When Cu2FeSiS4 (Pmn21) is measured, the ordered moment is 2.9 μB (for Fe, 2 K, neutron powder diffraction). According to DFT-PBEsol, Cu2FeSiS4 (space group Pmn21) (spins parallel) has a maximum local spin moment of 3.069 Bohr magnetons.
According to DFT-PBEsol, Be₄CdTe₅ (space group I4̄m2, tetragonal) has a transverse sound velocity v_t of the polycrystalline aggregate of 2.412 km/s and a Debye temperature from elastic constants of 275.9 K.
According to PBEsol+DMFT, Li₂InMnSe₄ (space group P2/m, monoclinic) has a largest screened d-shell local moment in the paramagnetic phase of 4.078 Bohr magnetons and a largest instantaneous d-shell magnetic moment of 4.185 Bohr magnetons.
At the rVV10 level, C₄H₉PO₄S (space group Pc, monoclinic) (remark: doubtful) shows a CBM effective mass of 3.31 m₀.
Experiment gives LiTaO3 (R3c) a formation enthalpy of -1416 kJ/mol (rhombohedral, powder, 298 K, oxide melt solution calorimetry with thermochemical cycle). According to DFT-r2SCAN, ferroelectric lithium tantalate (space group R3c, rhombohedral) has a formation energy per atom of -2.99 eV per atom.
According to DFT-PBEsol, Cs₅CoSeO₂ (space group P4/mmm, tetragonal) has a calculated density of 4.401 g cm⁻³, a mean nearest-neighbour (NN) spacing of 2.633 Å, a unit cell dimension a of 5.820 Å, a c of 9.295 Å and an average Cs-site bond length (2 nearest neighbors) of 2.938 Å.
At the r²SCAN+rVV10 level, CoNiAg2 (space group P-6m2) shows an average volume per atom of 13.9 Å3/atom.
According to LAK, Fe2Cr3S8 (space group R3m) has a magnetic moment per atom of 0.31 μ_B/atom.
According to DFT-HSE06, InAlPAs (space group P3m1, trigonal) (-1.5% uniaxial strain along [1-100]) has a calculated minimum direct energy gap of 1.552 eV, a directionally averaged hole effective mass (harmonic mean) of 0.246 m₀, an energy relative to the unstrained structure of 1.763 meV per atom and a uniaxial normal stress (compression negative) of -1.530 GPa.
At the DFT-PBEsol level, MnGa₂PO₈ (space group Cmmm, orthorhombic) shows a magnetic moment per atom of 0.18 μ_B/atom.
According to DFT-PBEsol, SrLa2PbO6 (space group R-3) has a static dielectric constant κ of 18.0.
At the DFT-r2SCAN level, La2Pt8NiPd (space group P6/mmm) (+2% biaxial strain in the (10-10) plane, other dimensions held) shows a density of states within about 0.4 eV of the Fermi energy of 0.716 states/eV per atom, an energy relative to the unstrained structure of 18.25 meV per atom and a mean biaxial stress (tension positive) of 7.523 GPa.
At the PBEsol+SOC level, α-oxygen (O) (+2% uniaxial strain along [010]) (remark: doubtful: a reported test of magnetic order or of stability may not show what is said of it) shows a magnetic moment per atom of 1.00 μ_B/atom.
According to DFT-HSE06, Y₂Mn₂Ga₂C (space group C2/m, monoclinic) has a density of states within about 0.2 eV of the Fermi energy of 0.367 states/eV per atom, a spin polarization ratio near the Fermi energy of 12.76 % and a maximum local spin moment of 3.551 Bohr magnetons.
According to DFT-r2SCAN, Mn₇Fe₂O₆ (space group C2/m, monoclinic) (on the lattice of Mn7Ga2O6) has a mean nearest-neighbour (NN) spacing of 2.037 Å and an average Fe-site bond length (10 nearest neighbors) of 2.754 Å.
According to MACE-MPA-0 (machine-learned potential), B1 tantalum monocarbide (+1.6% biaxial strain in the (001) plane, other dimensions held) has a lowest Γ-point phonon frequency excluding acoustic modes (imaginary reported as negative) of 384.8 cm⁻¹.
According to MS-PBEl, Zr₅Cu₃ (space group P4/mmm, tetragonal) has a formation energy per atom of -0.15 eV per atom.
At the DFT-PBEsol level, Co4NiCu3 (space group R-3m) (-0.5% biaxial strain in the (10-10) plane) shows a density of states within about 0.2 eV of the Fermi energy of 1.060 states/eV per atom, a spin polarization ratio near the Fermi energy of -71.54 %, a maximum local spin moment of 1.604 Bohr magnetons, an energy relative to the unstrained structure of 0.638 meV per atom and a mean biaxial stress (tension positive) of -1.782 GPa.
According to DFT-HSE06, CuInSbO₄ (space group Imma, orthorhombic) has a density of states within about 0.4 eV of the Fermi energy of 0.121 states/eV per atom.
At the MVS level, C₄H₈CuN₂O₄ (space group P2₁/c, monoclinic) shows a maximum local spin moment of 0.604 Bohr magnetons.
According to DFT-r2SCAN, KBaBi (space group F4̄3m, cubic) has a G_VRH of 9.34 GPa, a Hill-averaged Young's modulus of 24.00 GPa, a stiffness matrix element C11 of 33.55 GPa, a stiffness matrix element C12 of 11.19 GPa and a stiffness matrix element C44 of 8.28 GPa.
At the DFT-PBEsol level, RuMn (space group P4/mmm) shows a bulk modulus B_0 of 263 GPa.
According to GLLB-SC, Li2AgAsSeS3 (space group Cm) has a calculated energy band gap of 2.60 eV.
Experiment gives AgScO2 (R-3m) an optical gap of 3.8 eV (powder, diffuse reflectance). According to DFT-HSE06, delafossite AgScO2 (space group R-3m) has a calculated energy band gap of 3.54 eV.